Zr2TiN [Cmcm] was studied in r2SCAN, where its ΔEf equals -0.95 eV atom⁻¹.

NaInSn2Sb4 [I-4] was studied in r2SCAN, where its ΔEf equals -0.09 eV atom⁻¹.

Tl4Fe3Cl12 [I4/m] was studied in r2SCAN+U+rVV10, where its ΔEf equals -1.14 eV atom⁻¹.

O7PbRb2Ta2 [Fmm2] was studied in r2SCAN, where its ΔEf equals -2.59 eV atom⁻¹.

BiLaLu2O6 [P21/m] was studied in r2SCAN, where its ΔEf equals -3.15 eV atom⁻¹.

Bi2MoO6 [Pca21] was studied in r2SCAN, where its ΔEf equals -1.75 eV atom⁻¹.

TlLaF6 [P4/mmm] was studied in optB86b-vdW, where its ΔEf equals -2.87 eV atom⁻¹.

monoclinic dicopper tin trisulfide was studied in r2SCAN, where its ΔEf equals -0.42 eV atom⁻¹. In experiments on Cu2SnS3 (Cc), the formation enthalpy is -0.4557 eV/atom (powder, measured enthalpy of 2CuS + SnS reaction).

Within r2SCAN, CrMn3Rh4Te4 [P-4m2] is found to have a ΔEf of -0.40 eV atom⁻¹.

Os2Sc3Si [Fd-3m] was studied in r2SCAN, where its ΔEf equals -0.57 eV atom⁻¹.

TlZr3 [Pm-3m] was studied in r2SCAN, where its ΔEf equals -0.15 eV atom⁻¹.

AgBiOS [P4/nmm] was studied in r2SCAN+D4, where its ΔEf equals -0.75 eV atom⁻¹.